First-principles data

crystal  symmetry  case  method  remark  result  experiment
Cu1 Mg1 O3 Y1  P21/c, #14  -  DFT-r2SCAN  -  formation energy -2.6 eV/atom  -
S6 Sc2 Sr1 Ti1  P63/mcm, #193  treated as non-magnetic  DFT-r2SCAN  -  density 2.78 g/cm³; cohesive energy 5.27 eV/atom  -
Cs8 In6 O26 Si7  P1, #1  -  r²SCANh  -  calculated least direct gap 2.97 eV; density 4.95 g/cm³; energy above competing phases 84 meV/atom  -
In3 O6 W1  P2/m, #10  -  DFT-r2SCAN  -  formation energy -1.8 eV/atom  -
Ho4Ga2AlSi2  Amm2  -  DFT-r2SCAN  4f moments left out; the magnetic order is undecided  largest atomic moment 0.06 μB; magnetisation 0.00 T; size of the spin polarisation at Fermi level 6 %; lead of parallel spins over the best other order 3 meV per magnetic atom  -
Ag4 Ni1 Te4  P-1, #2  -  r²SCAN+rVV10  the magnetic order is undecided  net magnetic moment 0.0 μB/atom  -
S1 Se1 Zn2  Pca21, #29  -  r²SCAN+rVV10  -  calculated band gap 2.3 eV  -
Al1 Se3 Ti1  P21/m, #11  -  HSE06+D3  the magnetic order is undecided  largest atomic moment 0.83 μB; magnetisation 0.11 T; lead of parallel spins over the best other order 0.0 meV per magnetic atom  -
LuMgHf2O5N  P21  -  r²SCANh  -  formation energy -3.2 eV/atom  -
dicalcium cuprate  Immm, #71  -  r²SCAN linear response  -  magnon bandwidth by linear response 473 meV; Curie-Weiss temperature by linear response -374 K; magnon speed by linear response 268.8 km/s; mean-field Néel temperature by linear response 485 K  -
O1 S3 Sn2  P-3m1, #164  -  r²SCAN+rVV10  -  formation energy -0.8 eV/atom  -
Pt3 Se2  Cmmm, #65  -  r²SCAN+rVV10  -  density 12.08 g/cm³; energy above competing phases 107 meV/atom; cohesive energy 4.97 eV/atom; states at Fermi level 0.32 per eV per atom  -
C4 Cr8 Ga1 Ge3  Pmm2, #25  -  DFT-r2SCAN  -  volume 12 Å³/atom  -
Al1 Be1 O5 P1  Pnma, #62  -  DFT-r2SCAN  -  calculated band gap 6.8 eV  -
Ge3 In2 Sb2  Pm, #6  -  HSE06+D3  -  net magnetic moment 0.0 μB/atom  -
Ba1 In2 O4  P21/c, #14  -  r²SCANh  -  volume 15 Å³/atom  volume = 14.68 Å³/atom (diffraction)
CuAsTe  Pnma  (201) surface  DFT-r2SCAN  -  surface energy 0.4 J/m2  -
Al1 Cr2 N4 Ti1  R-3m, #166  -  DFT-r2SCAN  -  largest atomic moment 2.04 μB; magnetisation 0.00 T; size of the spin polarisation at Fermi level 0.00 %; lead of parallel spins over the best other order -319 meV per magnetic atom  -
Co3 Pd5  P4/mmm, #123  -  DFT-r2SCAN  -  formation energy 0.0 eV/atom  -
SrInO2(NO2)  Pmmn  -  DFT-r2SCAN  -  calculated band gap 1.8 eV  -
calcium selenite  R3c, #161  -  diffusion Monte Carlo on cohesion (with LDA's fixed nodes, against r²SCAN)  -  correction by diffusion Monte Carlo to the cohesive energy -0.10 eV per atom  -
Ge1 Mn1 O4  P2/c, #13  -  DFT-r2SCAN  -  density 5.81 g/cm³; energy above competing phases 35 meV/atom; cohesive energy 4.96 eV/atom  -
FeIrAl  C2/m  -  r²SCAN+rVV10  -  volume 13 Å³/atom  -
GeBN2Cl  P3  -  r²SCAN+rVV10  -  volume 18 Å³/atom  -
As2 Cr2 Cu1  P4/nmm, #129  -  r²SCAN+rVV10  -  largest atomic moment 3.10 μB; magnetisation 0.00 T; size of the spin polarisation at Fermi level 0.00 %; lead of parallel spins over the best other order -122 meV per magnetic atom  -
Mn2VS4  Imma  -  DFT-r2SCAN  -  volume 19 Å³/atom  -
CuC  P-3m1  -  r²SCAN+rVV10  -  formation energy 0.0 eV/atom  -
Rh3F4  P-3  -  DFT-r2SCAN  -  volume 12 Å³/atom  -
GaSbO4  I41/a  -  DFT-r2SCAN  -  density 6.81 g/cm³; energy above competing phases 187 meV/atom; cohesive energy 4.40 eV/atom  GaSbO4 (tetragonal, P42/mnm): density = 6.54 g/cm³ (powder, experimental density)
NiTeO4  P-421m  -  a test of r²SCAN+U's magnetic order (no splitting calculated)  not an altermagnet  mean altermagnetic splitting in HSE06 0.000 eV  -
Mg3ZrO5  C2/m  -  r²SCAN+rVV10  -  volume 10 Å³/atom  -
GeV2O5  Fddd  -  r²SCAN+U  -  density 4.42 g/cm³  -